First-principles data

Measurements on FeVO4 (P-1) find a formation enthalpy of -277.72 kcal/mol (298 K). orthorhombic FeVO$_{4}$ (Cmmm) was studied in DFT-PBEsol, where its heat of formation equals -1.92 eV per atom.
Within PBE+U, TlVO2F2 (P21) is found to have an a-axis lattice constant of 7.162 angstrom, a lattice parameter b of 3.646 angstrom, a c-axis lattice parameter of 8.136 angstrom and an angle between the a and c axes of the conventional cell of 105.8 deg.
MoCuCo2 (P4/mmm) was studied in SevenNet-0 (machine-learned potential) (remark: doubtful: it relaxed to a cell whose proportions differ from the given one's by over 8%), where its isotropic shear modulus μ (Hill approximation) equals 46.09 GPa, its E$_{VRH}$ equals 129.4 GPa, its C$_{11}$ equals 259.2 GPa, its C$_{12}$ equals 241.4 GPa, its C$_{13}$ equals 178.5 GPa and its C$_{33}$ equals 299.9 GPa.
hexagonal Be$_{3}$Al (P$\bar{6}$m2) was studied in DFT-PBEsol, where its a-axis lattice constant equals 2.478 angstrom, its c-axis lattice parameter equals 8.121 angstrom, its calculated density equals 2.078 g/cc and its average nearest-neighbor distance ⟨d$_{NN}$⟩ equals 2.310 angstrom.
Measurements on HfN (Fm-3m) find a volume of 11.53 Å³/atom (diffraction). rock-salt HfN was studied in DFT-PBE, where its mean atomic volume equals 11.6 Å3/atom.
Within DFT-PBE, tetragonal CuCo$_{7}$ (P4/mmm) (biaxially strained by -1.5% in the (001) plane, cell otherwise fixed) is found to have a magnetization M of 1.39 μ_B/atom.
Within PBE+U, monoclinic BeVCrO$_{4}$ (P2$_{1}$/c) is found to have a magnetization M of 0.00 μ_B/atom.
Within RPBE, rhombohedral NiCu$_{3}$ (R$\bar{3}$m) (remark: doubtful: it includes the strain energy of another functional's geometry) is found to have a heat of formation of 0.02 eV per atom.
Measurements on Y2CuO4 (I4/mmm) at ambient pressure find a = 3.86, c = 11.72 Å (powder, X-ray diffraction). Within DFT-PBEsol, Y2CuO4 (I4/mmm) (at 4 GPa) is found to have an a-axis lattice constant of 3.804 angstrom, a c-axis lattice parameter of 11.38 angstrom, a calculated density of 6.159 g/cc and an average nearest-neighbor distance ⟨d$_{NN}$⟩ of 2.078 angstrom.
Within DFT-PBEsol, Sc2InGaO6 (Cm) is found to have a minimum distance from Ga to its nearest neighbors of 1.883 angstrom and a maximum first-shell bond length around gallium of 2.306 angstrom.
GeSi3 (R3m) (+3% biaxial strain in the (0001) plane) was studied in GW (G0W0 from PBE), where its calculated energy gap equals 0.86 eV.
Within DFT (LDA), monoclinic HfTiI$_{8}$ (P2) (-0.5% uniaxial strain parallel to [010]) is found to have a calculated energy gap of 0.93 eV.
Within DFT-PBE, cubic Mn$_{21}$B$_{6}$Sn$_{2}$ (Fm$\bar{3}$m) is found to have a magnetization M of 0.75 μ_B/atom.
trigonal Pt$_{3}$Pd$_{5}$Si$_{4}$ (P3m1) was studied in MACE-MPA-0 (machine-learned potential), where its mean atomic volume equals 15.4 Å3/atom.
C2GeSi5 (Cm) was studied in PET-MAD-S 1.6 (machine-learned potential), where its mean atomic volume equals 15.1 Å3/atom.
CaGa2S4 (Cccm) (+1.5% uniaxial strain along [100], other dimensions held) was studied in DFT-PBEsol, where its effective mass of electrons equals 0.46 mₑ.
Within DFT-r2SCAN, rhombohedral RuIrNi$_{2}$Al$_{4}$ (R$\bar{3}$m) is found to have a DOS within ~0.2 eV of E$_{F}$ of 0.529 states/eV per atom.
Within PBE+D3(BJ), monoclinic Zn$_{2}$Sn$_{3}$O$_{8}$ (C2/m) is found to have an effective mass of electrons of 0.20 mₑ.
In the lab, Cr2Se3 (phase not stated) shows a formation enthalpy of -268 kJ/mol (derived from transport rate data, chemical transport rates). Within DFT (LDA), rhombohedral Cr$_{2}$Se$_{3}$ (R$\bar{3}$) is found to have a heat of formation of -0.49 eV per atom.
Within DFT-r2SCAN, tetragonal MgScS$_{2}$I (I$\bar{4}$m2) is found to have a mean atomic volume of 26.9 Å3/atom.
β-Y2Si2O7 (C2/m) (+1.6% biaxial strain in the (100) plane) was studied in DFT-PBE, where its calculated energy gap equals 4.81 eV.
rhombohedral Sc$_{2}$InAl$_{2}$N$_{5}$ (R$\bar{3}$m) (25% unlike-species pairs, R$\bar{3}$m ordering) was studied in DFT-PBEsol, where its calculated density equals 5.286 g/cc, its average nearest-neighbor distance ⟨d$_{NN}$⟩ equals 2.148 angstrom, its a-axis lattice constant equals 3.086 angstrom and its c-axis lattice parameter equals 75.11 angstrom.
Within DFT (LDA), tetragonal ZnGaAlSe$_{4}$ (I$\bar{4}$) (at 2 GPa) is found to have a mean atomic volume of 22.0 Å3/atom.
monoclinic Y$_{3}$Sc$_{2}$InN$_{6}$ (P2/m) was studied in DFT-PBE (remark: doubtful: it includes the strain energy of another functional's geometry), where its heat of formation equals -1.39 eV per atom.
orthorhombic BaPbHf$_{2}$O$_{6}$ (Pmm2) was studied in DFT-PBEsol, where its bulk elastic modulus equals 161 GPa.
Within DFT-r2SCAN, GaAlP2 (P3m1) (at 6 GPa) is found to have a ΔV/V of -5.729 %.
When YTaO4 (phase not stated) at ambient pressure is measured, the optical gap is 5.0 eV (luminescence excitation spectrum). tetragonal YTaO$_{4}$ (P$\bar{4}$m2) (at 7.5 GPa) was studied in DFT-PBE, where its calculated energy gap equals 2.27 eV.
GaSc2N3 (P3m1) was studied in CHGNet 0.3.0+D3(BJ) (machine-learned potential), where its mean atomic volume equals 13.3 Å3/atom.
tetragonal Ag$_{2}$Cd (I4/mmm) was studied in PBE+D4 (remark: doubtful), where its average band velocity magnitude at E$_{F}$ equals 14.01 10⁵ m/s.
SnS2 (P63/mmc) was studied in PBE+D3(BJ)+SOC (remark: doubtful), where its DOS within ~0.2 eV of E$_{F}$ equals 0.138 states/eV per atom.
rhombohedral Eu$_{2}$Cu$_{12}$Zn$_{3}$Ga$_{2}$ (R$\bar{3}$m) was studied in PBE+U, where its largest atomic spin magnetic moment equals 6.710 μ_B.
monoclinic Li$_{2}$Pd$_{2}$PtSN$_{8}$ (C2/m) was studied in DFT-PBE, where its mean atomic volume equals 10.9 Å3/atom.